r2SCAN+SOC gives C7H6Cl2OS [P2_12_12_1, no. 19] a r2SCAN gap with the coupling of 3.61 eV.

r2SCAN+SOC gives (HBr)(HI) [Cm, no. 8] a r2SCAN gap with the coupling of 3.81 eV.

r2SCAN+SOC predicts that Rb2NaReO4 [I-4, no. 82] has a r2SCAN gap with the coupling of 1.90 eV.

Experiment gives LiNbO3 (R3c) a band gap of 3.9 eV. r2SCAN+SOC predicts that lithium metaniobate [P2_1/c, no. 14] has a r2SCAN gap with the coupling of 3.84 eV.

r2SCAN+SOC gives Cs2BaCeO4 [P2/m, no. 10] a r2SCAN gap with the coupling of 2.19 eV.

r2SCAN+SOC gives AcMgGeI [R-3m, no. 166] a r2SCAN gap with the coupling of 1.10 eV.

r2SCAN+SOC predicts that LuSc(BO3)2 [R-3] has a r2SCAN gap with the coupling of 4.98 eV.

r2SCAN+SOC gives C6H10N2O2 [P-1] a r2SCAN gap with the coupling of 4.81 eV.

r2SCAN+SOC predicts that ZnSnAsP [I2_12_12_1, no. 24] has a r2SCAN gap with the coupling of 0.70 eV.

r2SCAN+SOC gives CAS2 [P2_1, no. 4] a r2SCAN gap with the coupling of 5.48 eV.

r2SCAN+SOC predicts that mercuric molybdate [C2/c, no. 15] has a r2SCAN gap with the coupling of 2.53 eV.

Experiment gives C16H8I2N2O2 (P21/c) an optical gap of 1.68 eV (film, 20 nm, UV-vis absorption). r2SCAN+SOC predicts that C16H8I2N2O2 [P2_1/c, no. 14] has a r2SCAN gap with the coupling of 0.99 eV.